Computed values

r2SCAN meta-GGA gives Co2B in I4/mcm a volume of 8.6 Å³ per atom. Measurements on it find a volume of 8.85 Å³/atom (diffraction).

rev-vdW-DF2 gives SnSiTe3 in P-31m (ε_biax = +1.5% in the (0001) plane, all other strains zero) a density of states within about 0.2 eV of the Fermi level of 0.455 states/eV per atom, an energy relative to the unstrained cell of 3.232 meV/atom and a mean in-plane stress, positive in tension of 1.104 GPa.

r2SCAN+SOC gives La6InGa2 in P-62m a formation energy of -0.49 eV per atom.

GGA-PBEsol gives ordered RbTa0.25Nb0.75N2 in P-4 (fixed K4TaNb3N8 cell) a theoretical band gap of 2.16 eV.

r2SCAN meta-GGA gives Ge7Si2C3 in Cm a formation energy of 0.43 eV per atom.

PBEsol+DMFT predicts that Fe3SnTe2 in P63/mmc has a theoretical band gap of 0.00 eV.

OFR2 predicts that Li2CdGeSe2Te2 in Fmm2 (remark: doubtful) has a hole mass (harmonic mean over directions) of 0.772 m_e.

SevenNet-l3i5 (machine-learned potential) predicts that ScGa2Al2 in I4/mmm has an elastic constant C44 of 1.28 GPa and a Poisson's ratio (Hill average) of 0.457.

GGA-PBEsol predicts that ilmenite NiTiO3 has a volume of 9.8 Å³ per atom. In the lab, NiTiO3 (R-3) shows a volume of 10.08 Å³/atom (diffraction).

SevenNet-l3i5 (machine-learned potential) gives Dy2CuGa in P4/mmm (-1.5% uniaxial strain along [001]) (remark: not the ground state) a volume of 21.7 Å³ per atom.

HSE06 hybrid DFT predicts that Eu2MgZnAl6 in C222 has a density of states within about 0.2 eV of the Fermi level of 0.219 states/eV per atom, a spin polarisation near the Fermi level of -0.81 % and a largest spin moment on one atom of 6.985 μB.

MACE-MPA-0 (machine-learned potential) predicts that CrFe5Ni in R3m has a lowest optical phonon at the zone centre (negative if imaginary) of 38.95 cm⁻¹.